Calculations on K3Ce3ThSe8 (R-3m) with r²SCAN+rVV10 yield a mean atomic volume of 33.1 A^3/atom.
Calculations on K3Mn(CO3)(PO4) (P2_1/m) with r²SCAN+U yield a mean atomic volume of 14.4 A^3/atom.
With r2SCAN, we obtain for Y (yttrium) (Fmm2) a mean atomic volume of 33.5 A^3/atom. In experiments on Y (P63/mmc), the volume is 33.79 Å³/atom (diffraction).
With r²SCAN+rVV10, we obtain for IrTe2S6 (C2/m) a mean atomic volume of 22.8 A^3/atom.
With r2SCAN, we obtain for U2Mo3Ge4 (P2_1/c) a mean atomic volume of 18.0 A^3/atom.
With r2SCAN, we obtain for Y2Cu3Zn (Fmmm) a mean atomic volume of 18.7 A^3/atom.
With r2SCAN, we obtain for NaPuS2 (R-3m) a mean atomic volume of 23.9 A^3/atom.
With r2SCAN, we obtain for ScNi2Pt (P4/mmm) a mean atomic volume of 13.6 A^3/atom.
Calculations on Sc4OsCu2Ga (R-3m) with r2SCAN yield a mean atomic volume of 17.3 A^3/atom.
With r2SCAN, we obtain for HfTiAu (P4/nmm) a mean atomic volume of 18.7 A^3/atom.
With r²SCAN+rVV10, we obtain for Rb2Sm2ZrSe6 (C2/m) a mean atomic volume of 32.1 A^3/atom.
Calculations on Sc5AgIn6 (Immm) with r2SCAN yield a mean atomic volume of 22.0 A^3/atom.
Calculations on Ba2Pd3CuGe4 (P-4m2) with r2SCAN yield a mean atomic volume of 20.9 A^3/atom.
Calculations on C6H10EuN3O11P2 (C2/c) with r²SCAN+rVV10 yield a mean atomic volume of 10.4 A^3/atom. Experimentally, it has a volume of 10.61 Å³/atom (103 K, diffraction).
With r2SCAN, we obtain for Sr2MgPt4Sn3 (P-4m2) a mean atomic volume of 22.8 A^3/atom.
With r2SCAN, we obtain for La3RuZn (P-1) a mean atomic volume of 28.4 A^3/atom.